Task: estimate the MACE-MPA-0 (machine-learned potential) result for rhombohedral Au₃AgZn₄ (R3̄m, rhombohedral) (at 5 GPa) (remark: without LO-TO splitting).
Answer: highest optical phonon frequency at Γ 161 1/cm

Experiment gives unstrained CaO (Fm-3m) a highest zone-centre phonon of 311 cm⁻¹.
Q: What does r2SCAN give for rock-salt CaO (-1% biaxial strain in the (111) plane) (remark: without LO-TO splitting)?
A: The highest optical phonon frequency at Γ is 303 1/cm.

Measurements on BiNbO4 (Pnna) find a highest zone-centre phonon of 894 cm⁻¹ (powder, Raman scattering at room temperature).
Q: What does PET-MAD-S 1.6 (machine-learned potential) give for BiNbO4 (C2/c) (remark: without LO-TO splitting)?
A: The highest optical phonon frequency at Γ is 740 1/cm.

Q: What does r2SCAN give for Cd6Zn2Se5Te3 (P3m1) (remark: without LO-TO splitting)?
A: The highest optical phonon frequency at Γ is 224 1/cm.

Task: estimate the PET-OMat-S (machine-learned potential) result for monoclinic HfSnGe₂O₈ (P2/m, monoclinic) (remark: without LO-TO splitting).
Answer: highest optical phonon frequency at Γ 769 1/cm

Task: estimate the LDA result for ZnNbF6 (P312) (remark: without LO-TO splitting).
Answer: highest optical phonon frequency at Γ 625 1/cm

Q: What does PBEsol give for CdSnPAs (I212121) (remark: without LO-TO splitting)?
A: The highest optical phonon frequency at Γ is 317 1/cm.

Measurements on CuInSnS4 (alloy, Fd-3m) find a highest zone-centre phonon of 353 cm⁻¹ (Raman).
Task: estimate the r2SCAN result for tetragonal CuInSnS₄ (I4̄, tetragonal) (remark: without LO-TO splitting).
Answer: highest optical phonon frequency at Γ 339 1/cm